DFT results

Al₃CuNiPt (Amm2)
functional: hybrid DFT (HSE06)
mean density of states in a window of roughly ±0.2 eV centred on EF: 0.218 states/eV per atom

NiGe2 (Fm-3m)
functional: DFT (PBEsol)
remark: doubtful
mean density of states in a window of roughly ±0.4 eV centred on EF: 0.338 states/eV per atom

CuAu-I-type MnPt, +1.6% uniaxial strain parallel to [001]
functional: r2SCAN+rVV10
remark: doubtful: the run may have ended in a false, metastable or unconverged electronic or spin state
mean density of states in a window of roughly ±0.4 eV centred on EF: 0.352 states/eV per atom
maximum local spin moment: 4.002 Bohr magnetons
measured: unstrained MnPt (P4/mmm): ordered moment 4.3 μB (powder, for Mn, 295 K, neutron diffraction)

In₃AgLa₂ (P3m1)
functional: PET-MAD-S 1.6 (machine-learned potential)
formation energy per atom: -0.63 eV atom⁻¹